DFT results

Formula; Symmetry; Case; Method; Result; experimental value
ordered AgTa0.5Nb0.5O3; R3; -; MACE-MPA-0 (machine-learned potential); B0 124 GPa; -
In5Ga2PAs6; R3m; +1.5% (0001) biaxial strain; DFT-PBEsol; calculated VBM–CBM gap 0.0 eV; -
SrCaZr2O6; P4/mmm; -; DFT-PBE; calculated direct band gap 3.374 eV; -
Sc3RuC4; Immm; -; DFT-PBEsol; "lattice parameter a 3.283 angstrom; b-axis length 4.465 angstrom; c-axis lattice parameter 12.27 angstrom; volumetric mass density 5.246 g cm⁻³; avg. NN distance rNN 1.871 angstrom"; a = 3.311, b = 4.489, c = 12.385 Å (293 K, X-ray diffraction, on the paper's own axes)
ordered Sn0.5Si0.5Se2; C2; (001) biaxial strain, ε∥ = +1%, ε⊥ = 0; DFT-PBEsol; "ΔE vs. the undeformed cell 0.954 meV atom⁻¹; mean biaxial stress (tension positive) 0.522 GPa"; -
NbMo3S8; Pmm2; +4.5% uniaxial strain along [001]; DFT (LDA); calculated VBM–CBM gap 0.0 eV; -
Nb3Mo3C4; P4mm; under 7.5 GPa; DFT-r2SCAN; "lattice parameter a 3.106 angstrom; c-axis lattice parameter 12.42 angstrom; volumetric mass density 8.515 g cm⁻³; avg. NN distance rNN 2.093 angstrom; minimum first-shell distance around C 2.039 angstrom; longest C bond length in the first coordination shell 2.198 angstrom"; -
InGa2Al3N6; Cm; -; PET-MAD-S 1.6 (machine-learned potential); volume 12 Å³/atom; -